Computed values

MGGAC predicts that Co₃Si (Pm3̄m) has a net moment of 1.2 μB/atom.
MS-B86bl predicts that GdIr₂Ga₂ (I4/mmm) (+2% uniaxial strain along [001], other dimensions held) has a net moment of 1.4 μB/atom.
vdW-DF-C09 gives LiBa₂TiO₆ (Fm3̄m) (on the lattice of LiBa2RuO6) (remark: doubtful: a missing or small moment may come from starting with too little spin, or none) a net moment of 0.0 μB/atom.
mBEEF predicts that CoNi2 (I4/mmm) (-1% biaxial strain in the (001) plane) has a net moment of 1.1 μB/atom.
DFT (PBEsol) predicts that VPSe (Immm) (on the lattice of NbPSe) has a net moment of 0.0 μB/atom.
mBEEF gives Mn₂Ru₄Al₃In₃ (I4/mmm) a net moment of 0.6 μB/atom.
AM05 gives Mg₂ZnY₂Mn (I4mm) a net moment of 0.6 μB/atom.
hybrid DFT (HSE06) predicts that D019 Fe3Sn (P63/mmc) (+3.6% shear strain between [11-20] and [0001]) has a net moment of 2.2 μB/atom. Experiment gives unstrained Fe3Sn (P63/mmc) a saturation moment per atom of 1.7 μB (single crystal, 2 K, SQUID magnetometry).
DFT (LDA) gives Sb₂CrO₂Se₃ (I4/mmm) a net moment of 0.4 μB/atom.
rVV10 gives MnPtSe4 (P-1) a net moment of 0.0 μB/atom.
LAK gives L12 VPt₃ (-2% uniaxial strain along [111]) (remark: doubtful) a net moment of 0.4 μB/atom. As measured, unstrained VPt3 (Pm-3m) has a saturation moment per atom of 0.025 μB (4.2 K, high-field magnetization to 150 kOe).
DFT (LDA) predicts that SrMoF₆ (C2/m) (+1.5% biaxial strain in the (100) plane, other dimensions held) has a net moment of 0.2 μB/atom.
DFT (r2SCAN) predicts that BaTiMnP₂O (Pmmm) (on the lattice of BaTiMnAs2O) has a net moment of 0.6 μB/atom.
DFT (PBEsol) predicts that NbVF₆ (I4/mmm) (+0.5% uniaxial strain along [110]) has a net moment of 0.0 μB/atom.
PBEsol+SOC gives WMn₂Pt (P4/mmm) (-0.8% uniaxial strain along [110]) a net moment of 0.5 μB/atom.
DFT (PBEsol) gives Nd₂AuZnSi₂ (P6̄m2) (at 4 GPa) a net moment of 1.2 μB/atom.
DFT (LDA) gives Fe₂Pd₃Au (P4/mmm) a net moment of 1.1 μB/atom.
LAK gives hexagonal FeGe (P6/mmm) a net moment of 1.2 μB/atom. As measured, FeGe (P213) has a net moment of 0.5 μB/atom (on a bulk sample).
hybrid DFT (HSE06) gives Y₂MoWO₈ (C2) a net moment of 0.2 μB/atom.
DFT (r2SCAN) predicts that SrCuFeB2 (I-4m2) has a net moment of 0.2 μB/atom.
DFT (r2SCAN) predicts that MgVO₂ (C2/m) (+2% uniaxial strain along [100]) has a net moment of 0.0 μB/atom.
revTPSS predicts that VSeBr (P2₁/m) (at 4 GPa) has a net moment of 0.7 μB/atom.
r2SCAN+rVV10 predicts that ScRh₂Ni (P4/mmm) (on the lattice of ScRh2Pt) has a net moment of 0.3 μB/atom.
DFT (PBEsol) gives Ti3Cd2 (R-3m) a net moment of 0.4 μB/atom.